Q: What does PET-OMat-S (machine-learned potential) give for Se1 Sn1 Te2 Zn2 (P3m1) (remark: without LO-TO splitting)?
A: The top optical phonon is 191 cm⁻¹.

Q: What does SevenNet-0 (machine-learned potential) give for Cd1 Nb8 (I4/mmm) (remark: without LO-TO splitting)?
A: The top optical phonon is 169 cm⁻¹.

Q: What does EAM (force field) give for Cu1 Fe1 Pd6 (P4/mmm) (remark: without LO-TO splitting)?
A: The top optical phonon is 226 cm⁻¹.

Task: estimate the r2SCAN meta-GGA result for As1 Cu1 Zr3 (Cmcm) (remark: doubtful: it relaxed to a cell whose proportions differ from the given one's by over 8%; without LO-TO splitting).
Answer: top optical phonon 311 cm⁻¹

Q: What does MACE-MPA-0 (machine-learned potential) give for TiAuZn2 (P4/mmm) (remark: without LO-TO splitting)?
A: The top optical phonon is 210 cm⁻¹.

Task: estimate the DFT (PBEsol) result for Fr1 K2 Nb1 O4 (I-42m) (remark: without LO-TO splitting).
Answer: top optical phonon 797 cm⁻¹

Task: estimate the DFT (PBEsol) result for VMnIrNi (Pmmm) (remark: doubtful; without LO-TO splitting).
Answer: top optical phonon 267 cm⁻¹

Task: estimate the LDA+SOC result for TaPd (Pm-3m) (remark: without LO-TO splitting).
Answer: top optical phonon 95 cm⁻¹

Q: What does r2SCAN meta-GGA give for Hf1 O4 Si1 (F-43m) (+1.2% uniaxial strain along [110]) (remark: without LO-TO splitting)?
A: The top optical phonon is 1081 cm⁻¹.
In the lab, unstrained Hf1 O4 Si1 (I41/amd) shows a highest zone-centre phonon of 1022 cm⁻¹ (powder, Raman spectroscopy).

Q: What does DFT (PBEsol) give for Co2TaN3 (C2/m) (remark: without LO-TO splitting)?
A: The top optical phonon is 626 cm⁻¹.

Q: What does MACE-MPA-0 (machine-learned potential) give for F5 In1 Mg1 (C2/c) (remark: without LO-TO splitting)?
A: The top optical phonon is 563 cm⁻¹.

Task: estimate the r²SCAN+D3(BJ) result for C7H10O5 (P1) (remark: without LO-TO splitting).
Answer: top optical phonon 3259 cm⁻¹

Q: What does r²SCAN+D3(BJ) give for ordered WS1.75Te0.25 (P3m1) (remark: without LO-TO splitting)?
A: The top optical phonon is 437 cm⁻¹.

Task: estimate the PET-OMat-S (machine-learned potential) result for Y3SiC (Pm-3m) (remark: without LO-TO splitting).
Answer: top optical phonon 444 cm⁻¹

Task: estimate the SevenNet-l3i5 (machine-learned potential) result for CrMo2Mn6Si3 (C2/m) (remark: without LO-TO splitting).
Answer: top optical phonon 375 cm⁻¹

Task: estimate the SOGGA result for Pb1 S2 Zn1 (P4/mmm) (remark: without LO-TO splitting).
Answer: top optical phonon 245 cm⁻¹